GGA-PBEsol predicts that AgK4Li3S8Ti2 (space group P1) has a mean atomic volume of 23.6 A^3/atom.
r²SCAN gives Mn2Os2TaV3 (space group I4mm) a mean atomic volume of 13.3 A^3/atom.
r²SCAN+D4 gives AlSiO3 (space group P-31m) a mean atomic volume of 10.7 A^3/atom.
GGA-PBEsol predicts that Ba2Au6ZnGa (space group R-3m) has a mean atomic volume of 23.6 A^3/atom.
r²SCAN predicts that ordered Ga0.4Al0.6P (space group Cm) has a mean atomic volume of 20.4 A^3/atom.
mBEEF predicts that Br5ClRb2W (space group I4mm) has a mean atomic volume of 33.2 A^3/atom.
r²SCAN predicts that Rb4Sb4TiZr (space group I222) has a mean atomic volume of 42.5 A^3/atom.
SevenNet-0 (machine-learned potential) gives NiAl3 (space group Pnma) a mean atomic volume of 14.7 A^3/atom.
PET-OMAD-S (machine-learned potential) predicts that C3Hf2V (space group I4/mmm) has a mean atomic volume of 11.2 A^3/atom.
r²SCAN gives Ag2LaMg (space group P63/mmc) a mean atomic volume of 24.0 A^3/atom.
r²SCAN predicts that C2Nb2Ti (space group C2/c) has a mean atomic volume of 12.9 A^3/atom.
GFN1-xTB (tight binding) predicts that CGe8Pb (space group Cm) has a mean atomic volume of 23.4 A^3/atom.
GGA-PBEsol gives Br2Cl2Na2Zn (space group Cmmm) a mean atomic volume of 25.0 A^3/atom.
PET-OMat-S+D3(BJ) (machine-learned potential) gives SrSnO3 (space group R-3c) a mean atomic volume of 13.5 A^3/atom. Measurements on SrSnO3 (Pnma) find a volume of 13.07 Å³/atom (diffraction).
GGA-PBEsol predicts that MnMoSc2 (space group P4mm) has a mean atomic volume of 17.4 A^3/atom.
AM05 predicts that AgC2Rb (space group P4/mmm) has a mean atomic volume of 27.2 A^3/atom.
GGA-PBEsol gives platinum digermanide (space group Fm-3m) a mean atomic volume of 18.0 A^3/atom. In experiments on PtGe2 (Pnnm), the volume is 17.39 Å³/atom (diffraction).
GGA-PBEsol gives La6PSb5 (space group C2/m) a mean atomic volume of 32.3 A^3/atom.
MACE-MPA-0 (machine-learned potential) predicts that CdHg2Te6Zn3 (space group Pmm2) has a mean atomic volume of 33.2 A^3/atom.
PET-OMat-S (machine-learned potential) predicts that MnRu5 (space group P2/m) has a mean atomic volume of 13.5 A^3/atom.
r²SCAN gives GeLaRh (space group P63/mmc) a mean atomic volume of 22.4 A^3/atom.
r²SCAN gives Bi4Ni (space group P4/nbm) (remark: doubtful) a mean atomic volume of 29.2 A^3/atom.
r²SCAN predicts that GeO6WZn (space group P-31c) has a mean atomic volume of 10.1 A^3/atom.
GGA-PBEsol predicts that Cd4Mg2S2SeTe3 (space group C2) has a mean atomic volume of 23.5 A^3/atom.